DFT results

Q: What does PBEsol give for Mg3SbAs (C2/m)?
A: The bulk modulus is 49 GPa.

Task: estimate the PET-OMAD-S (machine-learned potential) result for zinc-blende GaN (F-43m).
Answer: bulk modulus 180 GPa
Experimentally, GaN (hexagonal, P63mc) has a bulk modulus of 188 GPa.

Task: estimate the r2SCAN result for PtRuZrSi2 (I-4m2).
Answer: bulk modulus 207 GPa

Q: What does PET-OMAD-S (machine-learned potential) give for rock-salt HfN (Fm-3m) (at 6 GPa)?
A: The bulk modulus is 264 GPa.
As measured, HfN (Fm-3m) at ambient pressure has a bulk modulus of 260 GPa.

Q: What does PET-OMAD-S (machine-learned potential) give for WGe2Ru (Fm-3m)?
A: The bulk modulus is 218 GPa.

Task: estimate the PBEsol result for L10 CuAu (P4/mmm) (under 12 GPa pressure).
Answer: bulk modulus 233 GPa
Experiment gives CuAu (alloy, Fm-3m) at ambient pressure a bulk modulus of 163 GPa ((C11+2C12)/3 from measured elastic constants).

Task: estimate the PBEsol result for L12 Al3Sc (Pm-3m) (under 15 GPa pressure).
Answer: bulk modulus 148 GPa
Measurements on Al3Sc (L12 ordered cubic, Pm-3m) at ambient pressure find a bulk modulus of 91.5 GPa (298 K).

Q: What does PBEsol give for Al3CuNi (P3m1)?
A: The bulk modulus is 130 GPa.

Q: What does PBEsol give for cubic BN (under 4 GPa pressure)?
A: The bulk modulus is 400 GPa.
Measurements on BN (cubic, F-43m) at ambient pressure find a bulk modulus of 369 GPa.

Q: What does MACE-MPA-0 (machine-learned potential) give for TiTaMo2 (P4mm)?
A: The bulk modulus is 209 GPa.

Q: What does PET-OMAD-S (machine-learned potential) give for Bi2O2S (P-3m1)?
A: The bulk modulus is 102 GPa.

Q: What does PET-OMat-S+D3(BJ) (machine-learned potential) give for Al4AsP3 (P-43m)?
A: The bulk modulus is 84 GPa.

Q: What does PBEsol give for B3 BeS?
A: The bulk modulus is 97 GPa.
Experiment gives it a bulk modulus of 105 GPa.

Task: estimate the PBEsol result for CuAu-ordered GaAlAs2 (P-4m2).
Answer: bulk modulus 71 GPa

Task: estimate the PET-OMAD-S (machine-learned potential) result for AgK3Br4 (Pm-3m).
Answer: bulk modulus 17 GPa

Task: estimate the PBEsol result for Al2CuRu (P4/mmm).
Answer: bulk modulus 172 GPa

Task: estimate the PBEsol result for BeLiSb (P4/nmm).
Answer: bulk modulus 44 GPa

Q: What does PET-OMat-S (machine-learned potential) give for Ga2Y (P6/mmm)?
A: The bulk modulus is 67 GPa.

Task: estimate the PBEsol result for NaNbS2 (P63/mmc).
Answer: bulk modulus 83 GPa

Task: estimate the PBE result for fcc Ir (Fm-3m).
Answer: bulk modulus 351 GPa
Experiment gives it a bulk modulus of 341 GPa (fcc, powder, 300 K, XRD in diamond-anvil cell).

Q: What does LDA give for rock-salt NaCl (Fm-3m)?
A: The bulk modulus is 32 GPa.
When it is measured, the bulk modulus is 25.3 GPa.

Task: estimate the PBEsol result for InGaAsSb (P4mm).
Answer: bulk modulus 46 GPa

Q: What does PBEsol give for rock-salt TaC (Fm-3m)?
A: The bulk modulus is 346 GPa.
In experiments on TaC (Fm-3m), the bulk modulus is 330 GPa (298 K, isothermal).

Q: What does PBEsol give for YAuPb (F-43m)?
A: The bulk modulus is 82 GPa.